First-principles data

Formula, Symmetry, lab value, Theory, Remark, Calculated VBM–CBM gap [eV]
Ce3 Co2 Si4, #12, -, DFT (r2SCAN), -, 0.00
As4 Cd1 In4 Se1, #160, -, hybrid DFT (HSE06), -, 0.37
Ni7 Pt1 Si8, #2, -, r2SCAN+rVV10, -, 0.00
Br1 F2 Nd1, #11, -, r2SCAN+rVV10, 4f levels left out, 4.91
AgMg2InS4, Cm, -, hybrid DFT (HSE06), -, 1.72
O6 Sn1 Ti2, #136, -, r2SCAN+rVV10, -, 2.07
Al1 Pd5 Zn2, #55, -, DFT (r2SCAN), -, 0.00
Sc16InGe15O56, R-3m, -, DFT (r2SCAN), -, 0.00
In1 S3 Sc1, #36, -, DD-RSH-CAM with spin-orbit coupling, -, 3.20
BaZn2O3, Immm, -, evGW0, -, 3.80
Cu2 Ge1 Te3, #9, -, r2SCAN+rVV10, -, 0.00
Al3 Ga1 Sb4, #121, -, hybrid DFT (HSE06), -, 1.45
RuNb15N20, Cm, -, DFT (r2SCAN), -, 0.00
Al1 La3 O6, #36, -, hybrid DFT (HSE06), -, 5.81
Bi1 Nb1 O6 Ti1, #33, -, hybrid DFT (HSE06), -, 3.73
CdC5N4H5Cl3, #14, -, hybrid DFT (HSE06), -, 3.23
Ba2BiTaO6, C2/m, "Ba2BiTaO6 (R-3): band gap = 3.2 eV (film, 40 nm, optical absorption)", DFT (r2SCAN), -, 2.84
BiMoO4, P-1, -, hybrid DFT (HSE06), -, 2.28
Ag8 Cd15 Ga8 Pb1 S32, #1, -, r2SCANh, -, 1.98
Ag1 La2 N1, #63, -, DFT (r2SCAN), -, 0.00
Al2 Mn1 Ni1, #123, -, DFT (r2SCAN), -, 0.00
Ag4 Se5 Sn1, #87, -, hybrid DFT (HSE06), -, 0.00
Cu1 Ni7 O48 Ta16, #2, -, hybrid DFT (HSE06), -, 3.50
Sb2 Sn1 Te4, #166, -, HSE06+D3, -, 0.22